Simulation summary

Q: What does HSE12s give for Ag2AlGaO4 in R-3m?
A: The calculated band gap is 2.69 eV.

Q: What does r2SCAN give for V5RhCd2 in P-4m2 (at the lattice parameters of V5RhGa2)?
A: The mean distance to the nearest neighbour is 2.433 Å and the mean distance from the Cd site to its 12 nearest neighbours is 2.655 Å.

Q: What does CAM-B3LYP give for BaLaFeSnO6 in Pc (at the lattice parameters of SrLaFeSnO6)?
A: The magnetic moment is 0.50 μB per atom.

Q: What does PBEsol give for KGaSiS4 in I-4 (100% unlike-species pairs, I-4 ordering)?
A: The volume is 24.5 Å³ per atom.

Q: What does mBEEF give for zinc tungsten oxide in P2/c?
A: The calculated smallest direct gap is 3.312 eV.

Task: estimate the PET-OMat-S (machine-learned potential) result for B6NSb5 in Pmm2.
Answer: volume 16.2 Å³ per atom

Task: estimate the PBEsol+DMFT result for HfTi2C2 in P3m1.
Answer: largest lasting moment of a d shell in the paramagnet 0.068 μB, largest instantaneous moment of a d shell 1.550 μB and mass enhancement of the quasiparticles 1.093

Q: What does r2SCAN give for Cd2Zn5Te7 in R3m?
A: The electron effective mass is 0.10 electron masses.

Q: What does PBEsol give for CrAu3 in Pm-3m (ε_biax = +1% in the (001) plane) (remark: doubtful)?
A: The magnetocrystalline anisotropy (positive for an easy axis) is -0.050 meV/atom and the magnetocrystalline anisotropy per volume (positive for an easy axis) is -0.481 MJ/m³.

Task: estimate the Hartree-Fock result for C9H14I6N2O4 in P2_1.
Answer: calculated band gap 9.48 eV

Task: estimate the r2SCAN result for Ru3Co4Ni in Pm (remark: doubtful: it includes the strain energy of another functional's geometry).
Answer: formation energy 0.19 eV per atom

Q: What does PBEsol give for MgCdHg2Se4 in P3m1 (30% unlike-species pairs, P3m1 ordering)?
A: The energy relative to the P3m1 order with 20% unlike pairs is 1.455 meV/atom.

Task: estimate the mBEEF result for Rb3CoH6 in Fm-3m.
Answer: volume 16.2 Å³ per atom

Q: What does r2SCAN give for Ru6Al4SiGe in C2/m (+0.5% axial strain in the [100] direction)?
A: The volume is 13.1 Å³ per atom.

Task: estimate the r2SCAN result for Eu3Mg4Y in P4/mmm.
Answer: volume 31.3 Å³ per atom

Q: What does LDA give for Hf4Pt3Au in Pm?
A: The density of states within about 0.2 eV of the Fermi level is 0.495 states/eV per atom.

Q: What does GFN1-xTB (tight binding) give for NaCl-type gallium(III) phosphide?
A: The volume is 18.6 Å³ per atom.
Experimentally, GaP (F-43m) has a volume of 20.24 Å³/atom (diffraction).

Q: What does BEEF-vdW give for TiBi2AlO6 in R3?
A: The volume is 12.3 Å³ per atom.

Q: What does DD-r2SCANH give for Sr2AgO2Br in R-3m?
A: The onset of strong absorption (10 per μm) is 5.410 eV, the reflectance at 589 nm is 8.694 %, the refractive index at 589 nm is 1.836, the extinction coefficient at 589 nm is 0.000, the refractive index at 193 nm is 1.690 and the extinction coefficient at 193 nm is 0.435.

Task: estimate the optB86b-vdW result for Nb3Mn5Co3Zn in P3m1.
Answer: calculated band gap 0.00 eV

Task: estimate the r2SCAN+D3(BJ) result for Sr2CaCl6 in Immm (remark: doubtful).
Answer: hole mass (harmonic mean over directions) 1.030 m_e

Task: estimate the PBEsol result for polydymite (trinickel tetrasulfide) (under 8 GPa).
Answer: calculated band gap 0.00 eV

Task: estimate the LDA result for ZrSnPtS6 in P3m1 (+1% biaxial strain in the (0001) plane).
Answer: hole mass (harmonic mean over directions) 1.556 m_e

Q: What does r2SCAN give for TaIr3Al2 in P4/mmm?
A: The lattice constant a is 2.917 Å, the lattice constant c is 10.01 Å, the density is 15.82 g/cm³, the mean distance to the nearest neighbour is 2.616 Å, the shortest distance from Al to its first shell of neighbours is 2.576 Å and the longest distance from Al to its first shell of neighbours is 2.584 Å.